At the PBE0@PBE level, a (10-10) slab of caesium calcium bromide (P6₃/mmc, hexagonal) (20.0-Å-thick slab) shows a theoretical minimum vertical band gap of 6.510 eV.
At the PBEsol level, a (110) slab of carbon (Fd-3m, cubic) (film thickness: 15.1 Å, termination: H) shows a theoretical minimum vertical band gap of 2.046 eV. When bulk C (diamond, Fd-3m) is measured, the smallest direct gap is 7.3 eV (Γ25'v to Γ15c).
According to HSE06@PBE, a (11-20) slab of ordered Cd₀.₅Hg₀.₅S (R3m, rhombohedral) (6.2-Å-thick slab) has a theoretical minimum vertical band gap of 2.156 eV.
According to PBEsol, a (10-10) slab of w-boron nitride (11.0-Å-thick slab) has a theoretical minimum vertical band gap of 4.590 eV. In experiments on BN (hexagonal layered, P63/mmc), the smallest direct gap is 6.36 eV (film, 300 K, photocurrent excitation spectroscopy).
According to HSE06@PBE, the (10-10) surface of InGa5As6 (P31m) (6.1 Å film) has a theoretical minimum vertical band gap of 2.038 eV.
According to PBE0+D3(BJ), the (10-10) surface of wurtzite InAs (P63mc) (7.5 Å film) has a theoretical minimum vertical band gap of 2.093 eV. When InAs (wurtzite, P63mc) is measured, the band gap is 0.44 eV (nanostructure, 300 K, polarized photocurrent spectroscopy).
At the r²SCAN level, a (11-20) slab of NaSnN (P6₃mc, hexagonal) (6.6-Å-thick slab) shows a theoretical minimum vertical band gap of 0.926 eV.
At the r2SCAN+rVV10 level, a nanosheet of W₂MoS₃Se₃ (Cm, monoclinic) (number of layers: 1) shows a theoretical minimum vertical band gap of 1.834 eV.
According to PBE, h-magnesia (P6₃/mmc, hexagonal) has a theoretical minimum vertical band gap of 3.426 eV. Measurements on MgO (rock-salt, Fm-3m) find a band gap of 7.8 eV (approximate).
At the PBEsol level, a (11-20) slab of In₂AlPSb₂ (P3m1, trigonal) (6.5-Å-thick slab) shows a theoretical minimum vertical band gap of 0.406 eV.
According to HSE06, a sheet of Hf3TiS8 (P2/m) (2 layers) has a theoretical minimum vertical band gap of 1.579 eV.
According to PBEsol, the (110) surface of zinc-blende AlP (F-43m) (9.7 Å film) has a theoretical minimum vertical band gap of 1.233 eV. When bulk AlP (cubic, F-43m) is measured, the smallest direct gap is 3.6 eV (4.2 K, at Γ point).
At the PBEsol level, SiGe₅ (I-4m2, tetragonal) shows a theoretical minimum vertical band gap of 0.439 eV.
According to optB88-vdW, a (001) slab of hafnia (Pbca, orthorhombic) (10.1-Å-thick slab) has a theoretical minimum vertical band gap of 3.724 eV. In experiments on bulk HfO2 (monoclinic, P21/c), the smallest direct gap is 5.61 eV (powder, 300 K, diffuse reflectance).
According to HSE06, a nanosheet of 2H-WSSe (3-layer) has a theoretical minimum vertical band gap of 0.940 eV. In the lab, WSSe (alloy, P63/mmc) shows an optical gap of 1.77 eV (1 layer, micro-photoluminescence peak).
At the PBE+D3(BJ) level, 2H β-gallium(II) selenide shows a theoretical minimum vertical band gap of 0.862 eV. In the lab, GaSe (P63/mmc) shows a smallest direct gap of 1.97 eV (powder, diffuse reflectance).
According to HSE06, a nanosheet of GeBiSbTe₄ (R3m, rhombohedral) (number of layers: 1) has a theoretical minimum vertical band gap of 0.808 eV. In experiments on bulk GeBiSbTe4 (trigonal, R-3m), the band gap is 0.2 eV.
At the PBE level, rock-salt AgCl (Fm-3m) shows a theoretical minimum vertical band gap of 2.897 eV. Experimentally, it has a smallest direct gap of 5.15 eV (single crystal, direct transition at zone centre).
According to r2SCAN+D3(BJ), a nanosheet of ZrSnS₂Se₂ (Pm, monoclinic) (number of layers: 1) has a theoretical minimum vertical band gap of 0.791 eV.
According to r²SCAN, ScGaS₃ (P3m1, trigonal) has a theoretical minimum vertical band gap of 1.718 eV.
At the LDA level, the (101) surface of rutile GeO2 (P42/mnm) (4.8 Å film) shows a theoretical minimum vertical band gap of 3.299 eV. In experiments on bulk GeO2 (rutile, P42/mnm), the band gap is 4.68 eV (10 K, optical absorption).
According to HSE06, a (110) slab of Ba₂Te₃ (I4₁md, tetragonal) (4.7-Å-thick slab) has a theoretical minimum vertical band gap of 2.051 eV.
According to HSE06, a (11-20) slab of ordered Sc₀.₅Al₀.₅N (R3m, rhombohedral) (6.6-Å-thick slab) has a theoretical minimum vertical band gap of 2.984 eV.
At the HSE03 level, GeSb₂Se₄ (R3m, rhombohedral) shows a theoretical minimum vertical band gap of 0.296 eV.